Calculated properties

Task: estimate the r2SCAN result for Mg(OH)2·H2O in Cc.
Answer: formation energy -1.5 eV/atom

Q: What does r²SCAN with spin-orbit coupling in second variation give for tetragonal MnWF5 in No. 82?
A: The orbital moment of the most magnetic atom in r2SCAN is 0.004 μB.

Task: estimate the r2SCAN result for K2MgFeH6 in P-3m1 (no spin).
Answer: calculated least direct gap 1.90 eV

Q: What does r²SCAN+rVV10 give for monoclinic ZnAl2Te4 in No. 11?
A: The formation energy is -0.5 eV/atom.

Task: estimate the r2SCAN result for tetragonal RbAgO in No. 139.
Answer: volume 24 Å³/atom
In experiments on it, the volume is 23.74 Å³/atom (diffraction).

Q: What does HSE06 give for orthorhombic MgSnP2 in No. 33?
A: The calculated band gap is 2.2 eV.

Task: estimate the HSE06 result for Mg2RuH6 in Fm-3m.
Answer: calculated band gap 4.5 eV

Task: estimate the r²SCAN+rVV10 result for rhombohedral BaMg4SiAs2 in No. 166.
Answer: volume 25 Å³/atom

Task: estimate the PBEsol+DMFT at 600 K with a fixed double counting, paramagnetic result for CdCl2-type NiI2 in R-3m (double counting: fixed, kelvin: 600).
Answer: paramagnet's largest lasting local moment along one axis by DMFT 1.1 μB and largest instantaneous local moment along one axis by DMFT 1.32 μB

Q: What does PET-OMAD, quasi-harmonic to first order (on a structure that the potential relaxed and DFT didn't) give for orthorhombic YGe3 in No. 63?
A: The mean linear thermal expansion at 300 K by a learned potential is 17.6 10⁻⁶/K, the mean Grüneisen parameter at 300 K by a learned potential is 2.07, the thermal expansion along a at 300 K by a learned potential is 24.4 10⁻⁶/K, the thermal expansion along b at 300 K by a learned potential is 7.9 10⁻⁶/K and the thermal expansion along c at 300 K by a learned potential is 20.5 10⁻⁶/K.

Q: What does r2SCAN give for monoclinic Tl2Sn2S5 in No. 15?
A: The calculated band gap is 1.7 eV.
Experiment gives it a band gap of 1.17 eV.

Q: What does HSE06 give for hexagonal TlScSe2 in No. 194?
A: The calculated least direct gap is 2.28 eV.

Q: What does r2SCAN give for tetragonal NaLiMgSn in No. 129 (nonmagnetic calculation)?
A: The density is 3.36 g/cm³ and the cohesive energy is 2.25 eV/atom.

Q: What does PBE give for SiO2 in Fd-3m?
A: The density is 1.92 g/cm³ and the cohesive energy is 6.37 eV/atom.
In experiments on it, the density is 2.19 g/cm³ (β-cristobalite). In experiments on SiO2 (α-quartz, P3121), the cohesive energy is 6.3861 eV per atom (0 K).

Q: What does PBE give for rhombohedral LaUSe2 in No. 166?
A: The largest atomic moment is 2.41 μB, the magnetisation is 0.00 T, the size of the spin polarisation at Fermi level is 0.0 % and the lead of parallel spins over the best other order is -6 meV per magnetic atom.

Q: What does r²SCAN+rVV10 give for tetragonal Ba4Cr2S4I5 in No. 87?
A: The splitting of the conduction edge between the spins is 0.00 eV.

Task: estimate the HSE06 result for tetragonal Hg2SnSe4 in No. 82.
Answer: calculated band gap 1.0 eV

Task: estimate the r2SCAN result for Hf3InB in Pm-3m.
Answer: magnetic moment 0.0 μB/atom

Q: What does r2SCAN give for rhombohedral Cs3AcF6 in No. 146?
A: The density is 4.56 g/cm³, the energy above competing phases is 56 meV/atom and the cohesive energy is 4.59 eV/atom.

Task: estimate the PBE result for rhombohedral Zr2CN in No. 166.
Answer: magnetic moment 0.0 μB/atom

Q: What does r2SCAN give for tetragonal KRh2Ge2 in No. 139?
A: The volume is 20 Å³/atom.

Q: What does PBE give for tetragonal ZnP2O6 in No. 121?
A: The calculated least direct gap is 4.98 eV.

Q: What does r²SCAN linear response, Monte Carlo give for LiFeS2 in I-42d?
A: The Néel temperature by linear response is 986 K.

Q: What does HSEsol give for orthorhombic K2LiAlP2 in No. 72?
A: The volume is 22 Å³/atom.